First-principles data

crystal & symmetry & theory & remark & result & experiment \\
\hline
(0 1 1) V5GaC2 surface & Immm, #71 & r²SCAN & - & surface energy σ 2.60 J m-2 & - \\
Ba2InOsO6 & Fm-3m, #225 & r2SCAN with the gap of HSE06, with independent particles & - & thin-film extinction coefficient (k) at λ = 193 nm 0.53; thin-film refractive index (n) at λ = 193 nm 2.18 & - \\
Ca3Ag2Ge & P-3m1 & r2SCAN, for the best-conducting or the mean polarisation & above a zero of ε1 at 0.71 eV that is too damped to count & lowest plasmon energy (best-conducting or mean polarization) 11.25 eV & - \\
K2CaP2O6 & R-3m, #166 & HSE06 & - & theoretical smallest valence-to-conduction band separation at the same k-point 7.04 eV & - \\
Li5Ni3N3 & P-62m & r²SCAN & the magnetic order is undecided & magnetization M 0.03 μB per atom & - \\
Y3GeN & P4/mbm, #127 & PBEsol & the magnetic order is undecided & magnetization M 0.10 μB per atom & - \\
Ca2PbSnTe4 & R-3m & r2SCAN+rVV10 & - & mass density 5.79 g/cm^3; formation energy ΔE_cp relative to the most competing phases 39 meV/atom; cohesion energy 3.74 eV/atom & - \\
brannerite-type ZnV2O6 & C2/m & HSE06 & - & theoretical smallest valence-to-conduction band separation at the same k-point 3.82 eV & smallest direct gap 2.6 eV (powder, diffuse reflectance) \\
Ca3MgSe4 & P4/mmm, #123 & HSE06 & - & theoretical VBM–CBM gap 2.98 eV & - \\
ordered Sn0.2Ge0.8Te0.8Se0.2 & R3m, #160 & strained cells' levels (r2SCAN, without spin-orbit coupling) & - & DP constant for holes 4.0 eV & - \\
Ti4GaC2 & Cmcm, #63 & r2SCAN, quasi-harmonic to first order & - & r²SCAN orientation-averaged coefficient of linear thermal expansion at 300 K 6.7 ppm/K; average linear thermal expansion coefficient from 300 to 1000 K calculated with r2SCAN 7.91 ppm/K; r2SCAN Grüneisen parameter γ at 300 K 1.37; α_V B_T (300 K, r²SCAN) 3.50 MPa/K & - \\
BaAg2Te2 & Pnma, #62 & r²SCAN & - & mass density 6.65 g/cm^3; formation energy ΔE_cp relative to the most competing phases -20 meV/atom; cohesion energy 3.39 eV/atom & - \\
Nb8Fe & R-3, #148 & r2SCAN+rVV10 & - & cell volume per atom 17.1 Å^3/atom & - \\
chalcopyrite lithium aluminum telluride & - & r²SCAN & - & lattice contribution to the thermal conductivity at 300 K, maximized over direction (Boltzmann equation, r2SCAN functional) 8.63 W/mK & - \\
Na2PtO2 & Immm, #71 & phonons at Γ and the response to a field (r2SCAN) & - & static dielectric constant used in AMSET 8.1; ħω_po 41 meV & - \\
CaPb2RuO6 & R-3, #148 & r²SCAN & - & theoretical VBM–CBM gap 0.00 eV & - \\